InAsSb2Se2Te4 (Imm2) by PET-OMAD-S (machine-learned potential) → V/N 27.4 Å³/atom
PtPdGeSi (Pmn21) by PET-OMat-S (machine-learned potential) → V/N 16.0 Å³/atom
Si4GeC3 (P3m1) by PBEsol → V/N 13.1 Å³/atom
CuBiOTe (P4/nmm) by PET-OMat-S (machine-learned potential) → V/N 20.0 Å³/atom
YGaO3 (R32) by r²SCAN → V/N 12.0 Å³/atom
SrCaTiMnO6 (Pmmm) by PBEsol → V/N 11.0 Å³/atom
SrCaTiSnO6 (Pmmm) by vdW-DF-C09 → V/N 12.6 Å³/atom
TiRuO4 (titanium ruthenium oxide) (Cmmm) by PET-OMat-S (machine-learned potential) → V/N 10.8 Å³/atom
SrPd2As2 (strontium palladium arsenide) (I4/mmm) by optB88-vdW → V/N 20.8 Å³/atom
CdZnPbO4 (Pmma) by r²SCAN → V/N 13.5 Å³/atom
ordered AlAs0.25Sb0.75 (Cm) by SevenNet-0 (machine-learned potential) → V/N 28.3 Å³/atom
double perovskite LiBa2ReO6 (Fm-3m) by MACE-MPA-0+D3(BJ) (machine-learned potential) → V/N 13.6 Å³/atom
Ti2NP (R-3m) by PBE → V/N 12.4 Å³/atom
4H-SnS2 by SevenNet-0+D3(BJ) (machine-learned potential) → V/N 22.7 Å³/atom
Zn5S3SeTe (Imm2) by Stillinger-Weber (force field) → V/N 22.3 Å³/atom
Mg2Zn2SSeTe2 (Pm) by PBEsol → V/N 26.3 Å³/atom
Mo-Ru compound MoRu (P-6m2) by PET-MAD-S 1.6 (machine-learned potential) → V/N 14.6 Å³/atom
Li2ZnSi3 (P3m1) by PBE → V/N 15.7 Å³/atom
ordered Sn0.5Ge0.5O2 (Cmmm) by PBE → V/N 11.1 Å³/atom
B1 TaC by PET-OMat-S (machine-learned potential) → V/N 11.2 Å³/atom [lab value: volume = 11.04 Å³/atom (diffraction)]
PtTe (platinum telluride) (R-3m) by r²SCAN+D3(BJ) → V/N 22.8 Å³/atom [lab value: volume = 22.65 Å³/atom (diffraction)]
Ge2N2O (Cmc21) by PBE → V/N 14.4 Å³/atom [lab value: volume = 13.68 Å³/atom (diffraction)]
Li9Al4 (C2/m) by PET-OMat-S (machine-learned potential) → V/N 16.5 Å³/atom [lab value: volume = 17.14 Å³/atom (diffraction)]
Se3S (Im-3m) by LDA → V/N 19.9 Å³/atom